## TaW2Si6 (space group C222)
PET-OMat-S (machine-learned potential) results
G_VRH: 131.4 GPa
VRH Young's modulus: 324.3 GPa

## Ni4N (space group P-43m)
PBE results
electronic DOS in a window of about ±0.2 eV centered on the Fermi energy: 0.890 states/eV per atom

## FeMn3Si4 (space group R3)
PBEsol results
volumetric mass density: 6.264 g cm⁻³
average nearest-neighbor distance: 2.257 Å
unit-cell parameter a: 6.306 Å
c: 7.691 Å
average distance from the Mn site to its 13 nearest neighbors: 2.547 Å

## TaW2SiGe5 (space group Cm)
r2SCAN+SOC results
electronic DOS in a window of about ±0.2 eV centered on the Fermi energy: 0.291 states/eV per atom

## cubic perovskite RbZnF3 (space group Pm-3m)
PBE+D3(BJ) results
static dielectric constant: 8.3

## CaLaNi2O5 (space group P4/mmm)
PBE+U results
unit-cell parameter a: 3.884 Å
c: 7.662 Å

## Ga2SeS (space group P63mc), -0.75% biaxial strain in the (0001) plane
r2SCAN results
electron effective mass: 0.46 m₀

## Ga4P2AsSb (space group Amm2), +3% uniaxial strain along [100]
r2SCAN results
mean atomic volume: 23.3 Å3/atom

## 3C-silicon carbide, -3% biaxial strain in the (001) plane
SCAN results
lowest Γ-point phonon frequency excluding acoustic modes (imaginary reported as negative): 817.5 1/cm

## Ti7NiSi8 (space group Pm)
r2SCAN results
mean atomic volume: 14.4 Å3/atom

## Al2NP (space group P3m1)
r2SCAN results
lowest Γ-point phonon frequency excluding acoustic modes (imaginary reported as negative): 88.46 1/cm

## GaSn3 (space group Fm-3m), on the lattice of GaPb3
PBE results
average nearest-neighbor distance: 3.365 Å
average distance from the Sn site to its 8 nearest neighbors: 3.365 Å

## Mg4ZnO5 (space group R-3m), +3% biaxial strain in the (10-10) plane
rigid-ion Morse (force field) results
mean atomic volume: 9.8 Å3/atom

## KNaH2 (space group P4/mmm)
HSE06@PBE results
theoretical band gap: 3.46 eV

## TlLiI2 (space group P4/mmm)
PBEsol results
directionally averaged hole effective mass (harmonic mean): 0.488 m₀

## Zn2SSe (space group P-4m2), +1.5% biaxial strain in the (001) plane
PBE results
remark: without LO-TO splitting
top zone-centre optical mode: 263 1/cm

## In2GaAlAs4 (space group Cm), +3% shear strain between [100] and [010]
MACE-MPA-0+D3(BJ) (machine-learned potential) results
ΔE vs. the undeformed cell: 1.220 meV per atom
shear stress: 0.513 GPa

## BaMnO3 (barium manganite) (space group P6_3mc), +1.5% biaxial strain in the (0001) plane
SCAN results
max. atomic spin moment m_s: 2.684 μB
measured: unstrained BaMnO3 (hexagonal, P63/mmc): ordered moment = 3 μB (for Mn, 1.8 K)

## β-H2NiO2
LDA+U results
mean atomic volume: 7.0 Å3/atom
measured: volume = 7.80 Å³/atom (293 K, diffraction)

## α-MoSi2 (space group I4/mmm)
PET-MAD-S 1.6 (machine-learned potential) results
lowest Γ-point phonon frequency excluding acoustic modes (imaginary reported as negative): 270.2 1/cm

## Ti2Cl3Br3, sheet
PBEsol+U results
magnetic moment: 0.25 μ_B/atom

## Pb8S7Se (space group P2/m), +1.5% biaxial strain in the (001) plane, other dimensions held
r2SCAN results
average nearest-neighbor distance: 3.020 Å
min. S–1NN distance: 3.007 Å
distance from sulfur to the furthest atom in its first coordination sphere: 3.040 Å

## WReS3Se (space group P3m1)
vdW-DF-C09 results
electronic DOS in a window of about ±0.2 eV centered on the Fermi energy: 0.527 states/eV per atom
spin polarization near the Fermi level: 7.01 %
max. atomic spin moment m_s: 0.283 μB

## Ge2SiN4 (space group Cc)
LAK results
theoretical band gap: 3.44 eV

## SrInAlO4 (space group R3m)
PBEsol results
theoretical band gap: 1.71 eV

## TiGeSiO6 (space group P2), -1% uniaxial strain along [010]
PBEsol results
theoretical band gap: 4.27 eV

## TiSiO4 (titanium orthosilicate) (space group Cmmm), +2% biaxial strain in the (001) plane
PBEsol results
ΔE vs. the undeformed cell: 9.135 meV per atom
mean in-plane normal stress in the tension-positive convention: 8.087 GPa

## cubic spinel zinc thioaluminate
vdW-DF-cx results
directionally averaged hole effective mass (harmonic mean): 0.622 m₀

## SnCd4S4Se (space group I-4m2)
PET-OMAD-S (machine-learned potential) results
lowest Γ-point phonon frequency excluding acoustic modes (imaginary reported as negative): -43.35 1/cm

## WC (space group P63mc)
PBEsol results
volumetric mass density: 13.12 g cm⁻³
average nearest-neighbor distance: 1.974 Å
unit-cell parameter a: 3.092 Å
c: 5.984 Å
average distance from the C site to its 4 nearest neighbors: 2.035 Å
measured: WC (hexagonal, P-6m2): density = 15630 kg/m³

## Pt4S3Se5 (space group P3m1), +1.2% biaxial strain in the (0001) plane
r2SCAN+D3(BJ) results
out-of-plane strain ε_⊥ for the (0001) orientation: -2.730 %

## TaSiC2 (space group P3m1)
PBEsol results
mean atomic volume: 12.2 Å3/atom